DFT results

NiGaGe in P4/nmm by DFT-r2SCAN => volume 14.5 A^3/atom
HfNb₂Mo₃ in Amm2 by DFT-r2SCAN => volume 17.2 A^3/atom
LaCu₂Ni₃ in P6/mmm by MACE-MPA-0 (machine-learned potential) => volume 14.9 A^3/atom
InGaO₃ in Pcca by r2SCAN+D3(BJ)-ATM => volume 12.1 A^3/atom; vs experimental value: InGaO3 (P63/mmc): volume 11.42 Å³/atom (diffraction)
CdHgS₂ in P3m1, periodic 1/1 multilayer by DFT-PBEsol => volume 25.0 A^3/atom
VP₂ (vanadium diphosphide) in C2/m by r2SCAN+D3(BJ) => volume 13.4 A^3/atom
B₃N₂Sb in P3m1 by DFT-r2SCAN => volume 10.3 A^3/atom
NbCoGe in P6₃mc by DFT-HSE06 => volume 14.2 A^3/atom